Calculated properties

Cu4Sb5U2 in I4/mmm by PET-OMat-S (machine-learned potential) → bulk modulus K 77 GPa
Ge4SSeTe2 in R3m, R3m ordered phase, 30% dissimilar pairs by PET-MAD-S 1.6 (machine-learned potential) → bulk modulus K 31 GPa
GaGeNaO4 in I-4 by MACE-MPA-0 (machine-learned potential) → bulk modulus K 48 GPa
CrHf5N6 in C2/m by PBEsol (remark: not the ground state) → bulk modulus K 275 GPa
HfInV2 in P4/mmm by PBEsol (remark: not the ground state; doubtful) → bulk modulus K 141 GPa
Al2Co in Fm-3m by PBEsol → bulk modulus K 125 GPa
CuPtRuTa in Pmmm by SevenNet-0 (machine-learned potential) (remark: doubtful: it relaxed to a cell whose proportions differ from the given one's by over 8%) → bulk modulus K 242 GPa
CaCdMg2SeTe3 in Cmcm by PET-OMat-S (machine-learned potential) → bulk modulus K 45 GPa
InRu2Y3 in P4/mmm by PBEsol → bulk modulus K 92 GPa
Au3Ti in Pm-3m by PBEsol → bulk modulus K 158 GPa
CuTa4 in I4/m by PET-OMat-S (machine-learned potential) → bulk modulus K 178 GPa
Ga6N2P3As in P3m1 by r2SCAN → bulk modulus K 100 GPa
Zr3W2 in I4/mmm, on the lattice of Ta3W2 by PET-MAD-S 1.6 (machine-learned potential) → bulk modulus K 197 GPa
orthorhombic calcium zirconium oxide in Pnma by rigid-ion Morse (force field) → bulk modulus K 176 GPa [experimental value: bulk modulus 154 GPa (high-pressure diffraction)]
HfMo8 in I4/mmm by PET-OMat-S (machine-learned potential) → bulk modulus K 226 GPa
InAl2P3 in Imm2, on the lattice of InAl2As3 by r2SCAN → bulk modulus K 51 GPa